DFT results

Crystal & Symmetry & Theory & Result & lab value \\
\hline
C3H3IO2 & Cmce, no. 64 & r2SCAN+rVV10 & volume 13.1 Å3/atom & volume = 13.97 Å³/atom (213 K, diffraction) \\
Ti3Fe5P4 & Pm, no. 6 & r²SCAN & minimum Fe–P interatomic distance 2.18 Å; minimum Ti–P interatomic distance 2.51 Å & - \\
Ti2FeRh5B2 & P4/mbm, no. 127 & r²SCAN & average Bader charge of Ti 1.54 e; average Bader charge of Fe 0.59 e; average Bader charge of Rh -0.70 e; average Bader charge of B -0.08 e & - \\
Pd8GaGe2 & C2/m, no. 12 & r²SCAN & interband contribution to ε_2 at 3 eV 10; interband contribution to ε_2 at 5 eV 6.6 & - \\
Y3Pd2Al4 & C2/m, no. 12 & r²SCAN & interband contribution to ε_2 at 0.5 eV 54; interband contribution to ε_2 at 0.75 eV 47; interband contribution to ε_2 at 1 eV 58; interband contribution to ε_2 at 1.25 eV 40; interband contribution to ε_2 at 1.5 eV 28; interband contribution to ε_2 at 2 eV 14 & - \\
Cs2LiTlBi2 & Ibam, no. 72 & r2SCAN+rVV10 & calculated electronic band gap 0.00 eV & - \\
rhenium heptafluoride & P-1, no. 2 & r2SCAN+rVV10 shifted to the HSE06 gap & photon energy at which the direct absorption coefficient reaches 1 μm⁻¹ 4.52 eV; calculated absorption onset relative to the band gap 0.17 eV; photon energy at which the direct absorption coefficient reaches 10 μm⁻¹ 5.46 eV; direct optical absorption coefficient α at λ = 589 nm 0.00 per μm; limiting efficiency of a 0.5-micrometre-thick solar cell based on the direct absorption spectrum 0.0 % & - \\
post-perovskite aluminum oxide & - & r²SCAN & electron band mass 0.38 m_e & - \\
CsAlP2Se4S3 & C2, no. 5 & r2SCAN+rVV10 & minimum P–S interatomic distance 2.03 Å; minimum P–Se interatomic distance 2.18 Å; minimum Al–S interatomic distance 2.40 Å; minimum Cs–S interatomic distance 3.47 Å & - \\
LaSnTe3 & C2/m, no. 12 & r2SCAN+rVV10 & slope of E_g versus pressure -144 meV/GPa; calculated band gap volume deformation potential 4.83 eV; calculated V(∂E_g^dir/∂V) 4.81 eV; bulk modulus of elasticity 33.6 GPa & - \\
C15H11N3O4S & P21 & r2SCAN+rVV10 & minimum H–N interatomic distance 1.02 Å; minimum C–H interatomic distance 1.08 Å; minimum O–N interatomic distance 1.23 Å; minimum C–N interatomic distance 1.32 Å; d_NN(C–C) 1.37 Å; minimum O–S interatomic distance 1.43 Å & - \\
Na2Pb2US6 & C2/m, no. 12 & r2SCAN+rVV10 shifted to the HSE06 gap & refractive index n (λ → ∞) 2.60; optical permittivity ε_opt 6.76; real part of the complex refractive index at 589 nm 2.93; birefringence Δn at long wavelengths 0.359; optical anisotropy Δn (589 nm) 0.583; photon energy at which the direct absorption coefficient reaches 1 μm⁻¹ 2.43 eV & - \\